Formula, Symmetry, Case, Functional, Remark, Cell volume per atom [A^3/atom], measured
Zr3Cu4SiGe, P-6, -, r2SCAN meta-GGA, -, 16, -
RhAuCu₄, Pmmm, -, DFT (PBEsol), -, 13, -
orthorhombic MgSiN2, Pna21, +1.6% uniaxial strain along [001], DFT (PBEsol), -, 11, -
CaAuAs, P6̄m2, -2.4% uniaxial deformation along [11̄00], MS-PBEl, -, 23, -
Fe10CoPd, P-1, -, HSE06 hybrid DFT, -, 13, -
Cs₄IrS₄, C2/m, +1.5% uniaxial deformation along [100], r2SCAN meta-GGA, not the ground state, 36, -
BaAgCu₂, R3̄m, -, DFT (PBEsol), -, 23, -
Zr2CrMnCo2, Cmcm, -, r2SCAN meta-GGA, doubtful: it relaxed to a cell whose proportions differ from the given one's by over 8%, 15, -
Ti₂GaN, R3̄m, -, r2SCAN+rVV10, -, 13, -
CH₆F₆N₃As, R3̄m, at a pressure of 1.5 GPa, rVV10, -, 9, -
Ti₃NbC₂N₂, R3m, -, PET-OMat-S (machine-learned potential), -, 10, -
Cu₂MnAlO₄, P3̄m1, -, DFT (PBEsol), doubtful, 10, -
1T''-NbTe₂, -, +0.75% uniaxial deformation along [010], SevenNet-l3i5 (machine-learned potential), -, 29, unstrained NbTe2 (C2/m): volume 26.20 Å³/atom (diffraction)
CaLaGaGe, Amm2, -, HSE06 hybrid DFT, -, 27, -
VRe7, P4/mmm, -, HSE12, -, 14, -
HfTa₂Te₆, C2/m, at a pressure of 2 GPa, r2SCAN+D3(BJ), -, 27, -
Rh₂MnIn, P4/mmm, -, r2SCAN meta-GGA, -, 15, -
RbPrSe2, R-3m, at 1 GPa, DFT (PBEsol), -, 31, "RbPrSe2 (R-3m) at ambient pressure: volume 32.34 Å³/atom (153 K, diffraction)"
HfZr6In, Amm2, -0.8% uniaxial strain along [001], r2SCAN meta-GGA, -, 23, -
Y₂SiCrO₈, I4̄, at a pressure of 6 GPa, r2SCAN meta-GGA, -, 11, -
TiCo₂Sn, P4/mmm, +0.5% (001) biaxial strain, MACE-MPA-0 (machine-learned potential), -, 14, unstrained TiCo2Sn (Fm-3m): volume 14.02 Å³/atom (diffraction)
TiNb₂Ru₄Al, R3m, R3m atomic arrangement with 25% mixed pairs, r2SCAN meta-GGA, -, 15, -
ScSb, P63/mmc, started as NiAs type, r2SCAN meta-GGA, -, 26, ScSb (Fm-3m): volume 25.14 Å³/atom (diffraction)
AgNaIn2Te4, Fmm2, -, PET-OMAD-S (machine-learned potential), -, 35, -
EuNi5, P6/mmm, -, DFT (PBEsol), -, 13, volume 13.71 Å³/atom (diffraction)
VReSe₃Te, Pm, -3% (001) biaxial strain, rev-vdW-DF2, -, 21, -
FeCoNi₄, C2/m, -, EAM (force field), -, 11, -
Y₆As₂Sb₃Bi, C2/m, -1% (001) biaxial strain, PET-OMAD-S (machine-learned potential), -, 27, -
CdHg3S2Te2, R3m, -1% uniaxial strain along [1-100], Stillinger-Weber (force field), -, 29, -
MnCd7SeTe7, Pmm2, -, SevenNet-0 (machine-learned potential), -, 35, -
C7H5P, Pc, at 0.5 GPa, rVV10, -, 11, -
TaMnPd₆, P4/mmm, at a pressure of 5 GPa, PET-OMat-S (machine-learned potential), -, 15, -